First-principles data

Formula & Space group & Case & measured & Theory & Remark & Result \\
\hline
GaBNSb & P3m1 & - & - & PBE+D4 & - & D(E) averaged from about 0.2 eV below to about 0.2 eV above E$_{F}$ 0.134 states/eV per atom \\
TaNbMo2 & P2/m & - & - & PBEsol & - & lowest zone-center optical phonon frequency (negative if imaginary) 148.7 cm^-1 \\
cesium peroxide & Immm & - & - & LDA & - & lowest zone-center optical phonon frequency (negative if imaginary) 77.73 cm^-1 \\
Hf$_{6}$CN$_{3}$ & Pm & - & - & PET-OMAD-S (machine-learned potential) & without LO-TO splitting & ω$_{max}$(Γ) 615 cm^-1 \\
AuIn5S8 & F-43m & on the lattice of AgIn5S8 & - & PBE & - & computed bandgap energy 0.00 eV \\
Sc2CrAsP & Pnma & - & - & PBE & - & cell volume per atom 17.6 Å³/atom \\
Ta$_{2}$NbVO$_{10}$ & Pm & -1.5% [001] uniaxial strain & - & HSEsol & - & computed bandgap energy 2.91 eV \\
α-tin & - & - & C11 = 70 GPa (inelastic neutron scattering data), C12 = 29 GPa (diamond), C44 = 36.2 GPa (inelastic neutron scattering); Sn (I41/amd): shear modulus = 18 GPa (cast), Young's modulus = 44.3 GPa (298 K, commercially pure); Sn (beta (white tin), I41/amd): Poisson's ratio = 0.33 & PBEsol & - & isotropic shear modulus μ (Hill approximation) 22.38 GPa; VRH Young's modulus 57.13 GPa; elastic modulus C$_{11}$ 63.49 GPa; elastic modulus C$_{12}$ 32.09 GPa; elastic modulus C$_{44}$ 28.38 GPa; Voigt-Reuss-Hill Poisson ratio ν$_{VRH}$ 0.276 \\
YInSiMoS$_{8}$ & I-4m2 & - & - & LDA & - & cell volume per atom 23.0 Å³/atom \\
NiCu & Cmmm & - & - & PBE & - & crystal density 8.875 g/cm3; mean nearest-neighbour distance 2.462 Å; lattice constant a 2.616 Å; unit-cell parameter b 4.172 Å; lattice parameter c 4.190 Å; ⟨d⟩ from the Ni site to its 10 NNs 2.496 Å \\
WSnS$_{4}$ & Imma & +1% [010] uniaxial strain & - & PET-OMat-S (machine-learned potential) & - & cell volume per atom 23.9 Å³/atom \\
InGa$_{2}$P$_{3}$ & I-4m2 & - & - & PBEsol & - & bulk elastic modulus 78 GPa \\
rock-salt hafnium carbide & - & external pressure of 20 GPa & - & r²SCAN & - & D(E) averaged from about 0.2 eV below to about 0.2 eV above E$_{F}$ 0.121 states/eV per atom; intraband plasma frequency ω$_{p}$ (isotropic average) 3.683 eV; direction-averaged resistivity scaling figure of merit (ρ$_{0λ}$) 27.59 10⁻¹⁶ Ω m² \\
ZrMoN$_{2}$ & P-3m1 & - & - & MACE-MPA-0 (machine-learned potential) & - & cell volume per atom 11.4 Å³/atom \\
PbBi & C2/m & +0.8% biaxial strain in the (001) plane & - & r²SCAN & doubtful: it relaxed to a cell whose proportions differ from the given one's by over 8% & cell volume per atom 34.3 Å³/atom \\
stishovite (SiO2) & P42/mnm & - & volume = 7.75 Å³/atom (diffraction) & PBE & - & cell volume per atom 8.0 Å³/atom \\
sulfur & Pm-3m & - & - & PBE+D4 & - & D(E) averaged from about 0.2 eV below to about 0.2 eV above E$_{F}$ 0.451 states/eV per atom; mean carrier speed at the Fermi energy 14.88 10⁵ m/s \\
ZrTi$_{3}$Si$_{3}$Ge & Pm & - & - & rSCAN & - & D(E) averaged from about 0.2 eV below to about 0.2 eV above E$_{F}$ 0.362 states/eV per atom \\
MgCdCu$_{2}$O$_{4}$ & Pm & - & - & PBE & doubtful: the cell may not be fully relaxed & net spin moment 0.21 Bohr magnetons per atom \\
Co$_{4}$NiSi$_{10}$ & R-3m & (0001) biaxial strain, ε = +3% & - & SevenNet-0 (machine-learned potential) & - & cell volume per atom 13.3 Å³/atom \\
ordered AlAs$_{0.5}$Sb$_{0.5}$ & P-4m2 & lattice fixed to that of Al$_{2}$PSb & - & PBE & - & lowest zone-center optical phonon frequency (negative if imaginary) 73.16 cm^-1 \\
TaV$_{2}$N$_{3}$ & P-6m2 & - & - & LDA & - & computed bandgap energy 0.00 eV \\
Hg6SSe2Te3 & P3m1 & on the lattice of Cd6SSe2Te3 & - & PBEsol & - & mean nearest-neighbour distance 2.648 Å; ⟨d⟩ from the Hg site to its 4 NNs 2.701 Å \\
ordered Cd$_{0.75}$Hg$_{0.25}$S & P3m1 & -2% [11-20] uniaxial strain & - & r²SCAN & - & lattice constant a 4.187 Å; lattice parameter c 13.64 Å; crystal density 5.422 g/cm3; mean nearest-neighbour distance 2.546 Å; shortest Hg–neighbor distance in the first coordination shell 2.558 Å; longest Hg–neighbour distance in the first coordination sphere 2.566 Å \\